Formula  Symmetry  System  Method  Remark  Result  lab value
GeSi$_{2}$N$_{4}$  #227  -  DD-r2SCANH  -  computed band-gap energy 5.18 eV  -
BSi$_{2}$P  #122  at p = 8 GPa  HSE  -  computed min. direct gap 0.915 eV  -
YZnGa  P63mc  at 8 GPa  MS-B86bl  -  density of states within about 0.2 eV of the Fermi energy 0.157 states/eV per atom  -
InGa$_{2}$PSb$_{2}$  #156  at p = 4 GPa  GGA-PBEsol  -  mean atomic volume 25.8 Å³ per atom  -
VNiSb  F-43m  at 2.5 GPa  HSE  -  net spin moment 0.69 μ_B/atom  -
SrCaSc2As2O2  Pm  -  MACE-MPA-0 (machine-learned potential)  -  mean atomic volume 22.1 Å³ per atom  -
Ce3Ni2O6  I4/mmm  -  r²SCAN  doubtful  mean atomic volume 12.9 Å³ per atom  -
CaPdGa$_{6}$  #123  -  LDA  -  formation energy per atom -0.46 eV atom⁻¹  -
Ti$_{4}$S$_{3}$Se$_{3}$Te$_{2}$  #156  -  HSE  -  density of states within about 0.4 eV of the Fermi energy 0.324 states/eV per atom  -
WMoIrCo  #47  (001)-plane biaxial strain: +2.4%  LDA  without LO-TO splitting  highest Γ-point phonon frequency 217 cm⁻¹  -
Mg3ZnGe2O8  P-3m1  -  GGA-PBEsol  -  mean atomic volume 11.0 Å³ per atom  -
H4SnNCl3  R3  -  rVV10  doubtful: it relaxed to a cell whose proportions differ from the given one's by over 8%; without LO-TO splitting  highest Γ-point phonon frequency 3295 cm⁻¹  -
silver indium diselenide (AgInSe$_{2}$)  #31  -  r²SCAN  -  formation energy per atom -0.47 eV atom⁻¹  AgInSe2 (I-42d): formation enthalpy -241.8 kJ/mol
LiNbRhTl  #216  -  GGA-PBEsol  -  electron effective mass 0.34 mₑ  -
3R-copper(I) aluminate  -  (11$\bar{2}$0)-plane biaxial strain: -2%  HSE  -  computed min. direct gap 3.956 eV  -
CaAl$_{2}$Te$_{4}$  #66  -  LDA  -  electron effective mass 0.28 mₑ  -
Ra$_{2}$SrCaBr$_{8}$  #12  -  r²SCAN  -  average high-frequency dielectric constant 3.110; static refractive index n(0) averaged over directions 1.764  -
nickel(II) selenide (NiSe)  #225  -  GGA-PBEsol  -  mean atomic volume 14.7 Å³ per atom  NiSe (P63/mmc): volume 15.51 Å³/atom (diffraction)
Nb$_{2}$Mo$_{2}$CN$_{3}$  #10  -  SevenNet-0 (machine-learned potential)  without LO-TO splitting  highest Γ-point phonon frequency 551 cm⁻¹  -
GaGeSb  #164  -  HSE  -  θ$_{D}$^el 287.9 K  -
Hf6NiSb2  P-62m  -  PET-OMat-S (machine-learned potential)  without LO-TO splitting  highest Γ-point phonon frequency 207 cm⁻¹  -
Na$_{2}$LiTaS$_{4}$  #111  -2% uniaxial strain parallel to [100]  HSE  -  computed band-gap energy 4.18 eV  -
SrCaGe2  Amm2  -  HSE  -  computed band-gap energy 0.00 eV  -
Ba2Zn3  Immm  -  GGA-PBEsol  -  mean atomic volume 27.9 Å³ per atom  -